DFT results

trigonal Sc2Ge2SeS4 (space group P3m1) by PET-OMat-S (machine-learned potential) (remark: doubtful: it includes the strain energy of another functional's geometry) => E_mix (ref. Sc2Ge2Se5 and Sc2Ge2S5, both P-3m1) 16.96 meV atom⁻¹
(11-20)-oriented trigonal TiW3Al2C2 surface (space group P3m1), 4.5 Å film by GGA-PBEsol => average nearest-neighbor distance ⟨d_NN⟩ 2.195 Å, film thickness t from the outermost nuclear positions 3.264 Å, shortest interatomic distance d_min 1.984 Å
(11-20)-oriented ferroelectric lithium niobate surface, 10.1 Å film by LDA => conduction band minimum below the vacuum level 4.17 eV [experimental value: LiNbO3 (R3c): electron affinity = 1.5 eV]
tetragonal zirconium silicon telluride (ZrSiTe) (space group P4/nmm), sheet, 1 layer by LDA => energy of cleavage 0.43 J m-2
(11-20)-oriented rhombohedral TaNbC2 surface (space group R-3m), 9.4 Å film by WC (remark: doubtful) => DOS near E_F (about ±0.2 eV) 0.375 states/eV per atom
CsY2CAs (space group P4mm), Ca substituting for Y, under +1% of biaxial strain in the (001) plane (on the ordered crystal's own axes), 8.33% Ca by GGA-PBE (remark: doubtful) => total magnetization of the cell 0.327 μ_B, highest spin moment of any atom 0.022 μ_B
LaYO3 (space group P3m1), (11-20) surface, 7.6 Å film by optB88-vdW => conduction band minimum below the vacuum level 1.65 eV
silver chloride (AgCl), (001) film, about 11 Å thick, with Na for the outermost Ag by LDA => ionization potential 5.01 eV
3R-WS2 (space group R3m), sheet, 2 layers by PBE+D3(BJ) (remark: doubtful) => ionization potential 5.19 eV [experimental value: WS2 (R3m): ionisation energy = 5.74 eV (film, 1 layer)]
α-tantalum hemicarbide (space group P-3m1), neutral vacancy on the Ta sublattice (VTa), 27-atom cell by GGA-PBEsol => mean outward displacement of first-shell atoms from the defect site 0.071 Å, greatest distance moved by any host atom 0.071 Å
cubic MnCo (space group Pm-3m) by optB86b-vdW => DOS near E_F (about ±0.2 eV) 0.929 states/eV per atom, average Fermi velocity 2.995 10⁵ m/s, spin polarisation of the electronic states near the Fermi level 79.33 %, highest spin moment of any atom 2.716 μ_B
Zn3SeTe2 (space group P3m1) by GGA-PBEsol => theoretical largest E_g near the Fermi energy 0.635 eV, theoretical E_gap (HOMO-LUMO) 0.635 eV